| Crystal | Space group | Case | Method | Result | experimental value |
|---|---|---|---|---|---|
| Y$_2$Pt$_3$Al | P6$_3$/mmc | - | DFT-r2SCAN | Pt-site V$_{zz}$ -12.3 ×10²¹ V/m²; η$_Q$(Pt) 0.71 | - |
| LaPd$_2$PtSi | I4mm | - | DFT-r2SCAN | Pt-site V$_{zz}$ -29.2 ×10²¹ V/m²; η$_Q$(Pt) 0.00 | - |
| Na$_5$HgF$_8$ | I$\bar{4}$ | - | DFT-r2SCAN | Hg-site V$_{zz}$ -9.76 ×10²¹ V/m²; η$_Q$(Hg) 0.01; modulus of the mercury nuclear quadrupole coupling e²Qq/h 91.3 MHz; highest Hg NQR frequency 45.7 MHz | - |
| Al$_5$As$_2$PSe$_3$ | Pmm2 | - | DFT-r2SCAN | P rms displacement from equilibrium along a, ⟨u_a²⟩^(1/2), at 298 K 0.086 angstrom; b-axis RMS displacement of P at 298 K 0.089 angstrom; P c-axis RMS displacement at 298 K 0.087 angstrom; Se rms displacement from equilibrium along a, ⟨u_a²⟩^(1/2), at 298 K 0.113 angstrom; b-axis RMS displacement of Se at 298 K 0.097 angstrom; Se c-axis RMS displacement at 298 K 0.100 angstrom | - |
| AgZnInTe3 | Cm | - | r²SCAN+rVV10 | In rms displacement from equilibrium along a, ⟨u_a²⟩^(1/2), at 298 K 0.131 angstrom; b-axis RMS displacement of In at 298 K 0.134 angstrom; In c-axis RMS displacement at 298 K 0.137 angstrom; Te rms displacement from equilibrium along a, ⟨u_a²⟩^(1/2), at 298 K 0.125 angstrom; b-axis RMS displacement of Te at 298 K 0.134 angstrom; Te c-axis RMS displacement at 298 K 0.129 angstrom | - |
| Ba$_8$SrAu$_6$ | R$\bar{3}$ | 197Au Mössbauer spectrum | r²SCAN+rVV10 | Mössbauer quadrupole splitting of gold -0.50 mm/s; Au-site V$_{zz}$ -4.68 ×10²¹ V/m²; η$_Q$(Au) 0.16 | - |
| NiPd$_5$ | Cmmm | - | DFT-r2SCAN | degree of spin polarisation at the Fermi energy -45 % | - |
| Co$_2$ZnGa$_5$ | P4$_2$/m | - | DFT-r2SCAN | spin-wave stiffness 794 meV Å²; exchange stiffness constant A$_{ex}$ 2.4 pJ/m | - |
| CsCuZrS$_3$ | Cmcm | structure relaxed at the r²SCAN level | G0W0@HSE06 | calculated band-gap energy 1.91 eV | band gap 1.42 eV (diffuse reflectance) |
| BaIn$_2$As$_2$ | P2/m | - | HSE06 with spin–orbit coupling | intrinsic thermopower at 300 K with a scattering rate proportional to the density of states -1052 uV/K | - |
| CrMn$_2$Pt | P4/mmm | - | DFT-r2SCAN | Pt-site V$_{zz}$ -1.66 ×10²¹ V/m²; η$_Q$(Pt) 0.00 | - |
| Cu3SbSe3 | Pnma | on the r2SCAN structure | G0W0@PBE | calculated direct gap E$_g$^dir 1.43 eV | - |
| UO$_2$Cl$_2$ | Pnma | 300 K | DFT-r2SCAN | 50% thermal conductivity accumulation frequency at 100 nm grain size 51 cm⁻¹; 90% thermal conductivity accumulation frequency at 100 nm grain size 252 cm⁻¹ | - |
| Ni$_6$Au$_2$NS | R$\bar{3}$m | - | DFT-r2SCAN | Au-site V$_{zz}$ 3.11 ×10²¹ V/m²; η$_Q$(Au) 0.00 | - |
| CsLu$_7$S$_{11}$ | Cmce | r2SCAN+rVV10 optimized structure | G0W0@r²SCAN, plus r²SCAN's shift by spin-orbit coupling | calculated band-gap energy 3.40 eV | - |
| PrCu3Fe4O12 | Im-3 | temp. 600 K | r²SCAN+U | cutoff frequency for 50% of the phonon heat transport 66 cm⁻¹; cutoff frequency for 90% of the phonon heat transport 206 cm⁻¹ | - |